## Ba2CdSbP in P21/m
r2SCAN+rVV10 results
atomic volume: 35.4 Å³/atom

## AcCaPTe in R3m
r2SCAN+rVV10 results
atomic volume: 31.6 Å³/atom

## IrTe7Br7 in P-1
r2SCAN+rVV10 results
atomic volume: 31.2 Å³/atom

## ZrInSn in Cmcm
DFT (r2SCAN) results
atomic volume: 22.7 Å³/atom

## LaMg4Ge2 in P42/mnm
DFT (r2SCAN) results
atomic volume: 22.3 Å³/atom

## RbAsTe2 in P1
r2SCAN+rVV10 results
atomic volume: 37.3 Å³/atom

## AlRuCoHf in F-43m
DFT (r2SCAN) results
atomic volume: 14.3 Å³/atom

## orthorhombic Sb2Se3 in Pnma
r2SCAN+rVV10 results
atomic volume: 29.8 Å³/atom
observed: volume 26.92 Å³/atom (diffraction)